First-principles data

At the SevenNet-l3i5 (machine-learned potential) level, Co4Fe3Ni (space group P-4m2) (remark: without LO-TO splitting) shows a highest phonon wavenumber at q = 0 (without LO–TO splitting) of 258 cm^-1.

At the GAM level, MgHg3S4 (space group R3m) ((11-20) biaxial strain, ε = +4.5%) shows a V/N of 28.2 Å3/atom.

According to evGW@r²SCAN, Cs2AgBiCl6 double perovskite ((001) biaxial strain, ε = -1.5%) has a theoretical E_gap of 3.90 eV. As measured, unstrained Cs2AgBiCl6 (cubic double perovskite, Fm-3m) has a band gap of 2.77 eV (powder, optical absorption).

At the HSE06+D3 level, SiSSe (space group P2_1/c) (+2% uniaxial deformation along [001], cell otherwise fixed) shows an absorption edge at α = 10 μm⁻¹ of 4.341 eV, a R at 589 nm of 14.57 %, a refractive index at 589 nm of 2.235, an extinction coefficient k at 589 nm of 0.000, a refractive index at 193 nm of 2.864 and an extinction coefficient k at 193 nm of 1.092.

At the HSE level, ScVO3 (space group Pnma) (+1% uniaxial strain along [010]) shows a largest local magnetic moment (spin contribution) of 1.616 Bohr magnetons.

According to r²SCAN, Cs3BiO4 (space group Imm2) (remark: doubtful) has a harmonic mean of the directional hole effective masses of 6.115 m_e.

According to SOGGA11, Cr7Pt (space group I4/mmm) (remark: doubtful) has a density of states N(E) averaged over approximately EF ± 0.2 eV of 0.904 states/eV per atom, an electron spin polarization in an energy window around EF of 51.89 % and a largest local magnetic moment (spin contribution) of 1.754 Bohr magnetons.

At the SevenNet-l3i5 (machine-learned potential) level, NbCoSi (space group F-43m) shows a longitudinal acoustic velocity (polycrystalline average) of 5.861 km/s, a transverse acoustic velocity vT in polycrystalline form of 2.270 km/s and a θD^el of 309.7 K.

According to GGA-PBEsol, Cu10Au2In3Bi (space group Pmmm) has a V/N of 14.9 Å3/atom.

At the HISS level, Zr3PtNiAgAl3 (space group P-62m) shows a density of states N(E) averaged over approximately EF ± 0.4 eV of 0.328 states/eV per atom.

At the GGA-PBEsol level, Nb4ZrFe5 (space group P4/mmm) (at 6 GPa) shows a c13 of 184.4 GPa, a c33 of 316.5 GPa, a c44 of 52.36 GPa, a largest local magnetic moment (spin contribution) of 1.090 Bohr magnetons, a Hill-averaged Poisson ratio of 0.383 and a longitudinal acoustic velocity (polycrystalline average) of 5.881 km/s.

At the GGA-PBEsol level, Cu2Ge (space group Pnma) shows a V/N of 12.8 Å3/atom.

At the LDA level, LiAlSe2 (space group Fdd2) shows an absorption edge at α = 10 μm⁻¹ of 3.793 eV, a R at 589 nm of 19.27 %, a refractive index at 589 nm of 2.565, an extinction coefficient k at 589 nm of 0.000, a refractive index at 193 nm of 2.181 and an extinction coefficient k at 193 nm of 1.971.

At the MS-B86bl level, In2AlTe4 (space group I-4) shows a V/N of 37.8 Å3/atom.

According to HSE06+D3(BJ), C12H16Cl4N2O6Pt (space group P-1) has a lowest optical phonon frequency at Γ (imaginary shown as negative) of 41.09 cm^-1.

According to TPSS, Hf4C2AsS (space group P-6m2) has a density of states N(E) averaged over approximately EF ± 0.2 eV of 0.336 states/eV per atom.

According to r²SCAN, Be2CdSe3 (space group Cc) has a V/N of 20.5 Å3/atom.

At the HSE level, Ba3W2O9 (space group R-3m) (under 3 GPa pressure) shows a V/N of 13.8 Å3/atom. When Ba3W2O9 (R-3c) at ambient pressure is measured, the volume is 14.77 Å³/atom (diffraction).

According to N12-SX, C10H2Cl2O2S2 (space group P2_1/c) (under 4 GPa pressure) has a theoretical min. direct gap of 1.067 eV.

At the r²SCAN+rVV10 level, Hf3Zr3PtPd (space group R3) shows a V/N of 19.7 Å3/atom.

According to evGW0@PBEsol, W3S2Se2Te2 (space group P3m1) (P3m1 chemical order, 4% hetero-pairs) has a theoretical E_gap of 0.75 eV.

At the LDA level, Ni3Te4 (space group C2/m) shows a theoretical E_gap of 0.00 eV.

At the HSE06+D3(BJ) level, C7H5Br2NO2 (space group P-1) (remark: doubtful) shows an electron effective mass m* of 5.01 m_e.

According to vdW-DF3-opt1, Rb2TeCl4Br2 (space group I4/mmm) (in the Cs2TeCl4Br2 lattice) has an electron effective mass m* of 0.47 m_e.

At the GGA-PBEsol level, MgV2O4 (space group Cmcm) (spins ferromagnetic) shows a V/N of 9.3 Å3/atom. Experiment gives MgV2O4 (Fd-3m) a volume of 10.66 Å³/atom (diffraction).

At the GFN1-xTB (tight binding) level, Pt3ZrTeSe7 (space group P3m1) (+1.5% [11-20] uniaxial strain) shows a density of states N(E) averaged over approximately EF ± 0.4 eV of 0.562 states/eV per atom.

At the AM05 level, K2ReF6 (space group P-3m1) shows a net magnetic moment μ of 0.33 μB/atom.

At the r²SCAN level, SnGe5Se12 (space group C2) (+1% [100] uniaxial strain) shows a cell parameter a of 12.57 Å, a length of lattice vector b of 7.341 Å, a lattice parameter c of 13.64 Å, a density of 4.242 g/cc, an average distance from each atom to its closest neighbor of 2.379 Å and a minimum distance from Sn to its nearest neighbors of 2.551 Å.

According to Hartree-Fock, InAl5NAs5 (space group Pmm2) has a theoretical E_gap of 6.91 eV.

According to GGA-PBEsol, Ta2MoOs (space group Fm-3m) has a theoretical E_gap of 0.00 eV.

At the PBEsol+DMFT level, MnAg5 (space group Cmmm) shows a long-time d-shell moment in the paramagnet (maximum over sites) of 3.878 Bohr magnetons and a highest instantaneous on-site magnetic moment of the d electrons of 3.936 Bohr magnetons.

According to r²SCAN, Ca2BiNbO6 (space group C2/m) (-3% uniaxial deformation along [010], cell otherwise fixed) has a harmonic mean of the directional hole effective masses of 0.523 m_e, an E(ε) − E(0) of 9.545 meV/atom and a uniaxial normal stress (compression negative) of -6.993 GPa.